- TiZr₂HfS₈ (space group P3m1, #156), indium substituting for titanium, substituted fraction x = 1/4: HSE06+D3(BJ) calculated largest eigenvalue gap in the neighborhood of the Fermi level 1.091 eV, calculated energy gap between occupied and unoccupied states 0.000 eV
- Ga₄CaO₇ (space group C2/c, #15): HSE06 calculated largest eigenvalue gap in the neighborhood of the Fermi level 4.505 eV, calculated energy gap between occupied and unoccupied states 4.505 eV
- Zn₅HgSeTe₅ (space group Cm, #8), neutral vacant tellurium site (site 2 of 5), 36-site supercell: r2SCAN calculated largest eigenvalue gap in the neighborhood of the Fermi level 0.953 eV, calculated energy gap between occupied and unoccupied states 0.953 eV
- Li2TaBiO6 (space group R3): HSE06 calculated largest eigenvalue gap in the neighborhood of the Fermi level 3.267 eV, calculated energy gap between occupied and unoccupied states 3.267 eV
- NbGaO₄ (space group I4̄, #82), germanium substituting for gallium, substituted fraction x = 1/4: LDA calculated largest eigenvalue gap in the neighborhood of the Fermi level 3.632 eV, calculated energy gap between occupied and unoccupied states 0.215 eV
- Al₄Ga₄P₇As (space group P1, #1), neutral interstitial hydrogen, 32-site supercell: PBEsol calculated largest eigenvalue gap in the neighborhood of the Fermi level 0.962 eV, calculated energy gap between occupied and unoccupied states 0.000 eV
- SrGaSiH (space group P3m1): r²SCAN+D3(BJ) calculated largest eigenvalue gap in the neighborhood of the Fermi level 0.731 eV, calculated energy gap between occupied and unoccupied states 0.731 eV
- US₂O₉ (space group P1̄, #2): N12-SX calculated largest eigenvalue gap in the neighborhood of the Fermi level 5.342 eV, calculated energy gap between occupied and unoccupied states 5.342 eV
- zinc-blende GaP (space group F4̄3m, #216), tantalum substituting for gallium, substituted fraction x = 1/16: HSE06 (remark: doubtful) calculated largest eigenvalue gap in the neighborhood of the Fermi level 1.175 eV; vs experiment: undoped GaP (zinc blende, F-43m): band gap = 2.26 eV (indirect)
- SbSeI (space group P2₁/c, #14), tellurium substituting for iodine, substituted fraction x = 1/12: vdW-DF2 calculated largest eigenvalue gap in the neighborhood of the Fermi level 1.108 eV, calculated energy gap between occupied and unoccupied states 0.000 eV; vs experiment: undoped SbSeI (Pnma): optical gap = 1.63 eV (optical absorption)
- Ge₃Si (space group P2₁/m, #11), neutral germanium-on-silicon antisite defect, 32-site supercell: HSEsol calculated largest eigenvalue gap in the neighborhood of the Fermi level 0.557 eV, calculated energy gap between occupied and unoccupied states 0.557 eV
- CuCsBr₃ (space group C222₁, #20), silver substituting for copper, substituted fraction x = 1/8: B3LYP calculated largest eigenvalue gap in the neighborhood of the Fermi level 3.191 eV, calculated energy gap between occupied and unoccupied states 1.051 eV; vs experiment: undoped CuCsBr3 (orthorhombic, face-sharing octahedral dimers, C2221): band gap = 1.8 eV (powder, 300 K, diffuse reflectance UV-Vis)
- Zn₇MgS₈ (space group P3m1, #156), neutral magnesium-on-zinc antisite defect (site 1 of 3), 32-site supercell: HSE06 calculated largest eigenvalue gap in the neighborhood of the Fermi level 3.628 eV, calculated energy gap between occupied and unoccupied states 3.628 eV
- Sb₂Se₂Te (space group R3̄m, #166): DD-RSH-CAM calculated largest eigenvalue gap in the neighborhood of the Fermi level 0.608 eV, calculated energy gap between occupied and unoccupied states 0.608 eV
- NaAg3S2 (space group Fd-3m), Cu substituting for Ag, 1 in 12: PBEsol calculated largest eigenvalue gap in the neighborhood of the Fermi level 0.933 eV, calculated energy gap between occupied and unoccupied states 0.933 eV
- SnInAgTe₄ (space group I4̄, #82): B3PW91 calculated largest eigenvalue gap in the neighborhood of the Fermi level 1.712 eV, calculated energy gap between occupied and unoccupied states 1.712 eV
- CsCrVCl6 (space group P312), neutral Li interstitial, 27-atom cell: HSE06 (remark: doubtful) calculated largest eigenvalue gap in the neighborhood of the Fermi level 1.796 eV
- MgRbSb (space group P4/nmm, #129), neutral antimony-on-magnesium antisite defect, 48-site supercell: PBEsol calculated largest eigenvalue gap in the neighborhood of the Fermi level 0.919 eV, calculated energy gap between occupied and unoccupied states 0.000 eV
- HgTeSe₂ (space group C2/m, #12), neutral vacant tellurium site, 36-site supercell: r²SCAN+D3(BJ) calculated largest eigenvalue gap in the neighborhood of the Fermi level 0.689 eV, calculated energy gap between occupied and unoccupied states 0.000 eV
- Ca2SnO4 (space group Imma): GW (G0W0@r²SCAN) calculated largest eigenvalue gap in the neighborhood of the Fermi level 3.962 eV, calculated energy gap between occupied and unoccupied states 3.962 eV; vs experiment: Ca2SnO4 (Pbam): band gap = 5.05 eV
- Zn₂CdMgSe₄ (space group Cm, #8), antimony substituting for selenium (next to 1 Cd, 1 Mg and 2 Zn), substituted fraction x = 1/16: evGW@r²SCAN calculated largest eigenvalue gap in the neighborhood of the Fermi level 1.124 eV, calculated energy gap between occupied and unoccupied states 0.962 eV
- Mg2VO3 (space group Immm), neutral O vacancy (site 2 of 2), 48-atom cell: HSE06 calculated largest eigenvalue gap in the neighborhood of the Fermi level 3.569 eV, calculated energy gap between occupied and unoccupied states 3.569 eV, total spin moment per cell 0.000 μB, highest spin moment of any atom 2.339 μB
- KRbCs₄Sb₂ (space group P6̄m2, #187): B3PW91 calculated largest eigenvalue gap in the neighborhood of the Fermi level 1.119 eV, calculated energy gap between occupied and unoccupied states 1.119 eV
- Al₇InP₄As₄ (space group Pm, #6), neutral arsenic self-interstitial, 32-site supercell: HSE06 calculated largest eigenvalue gap in the neighborhood of the Fermi level 0.297 eV, calculated energy gap between occupied and unoccupied states 0.000 eV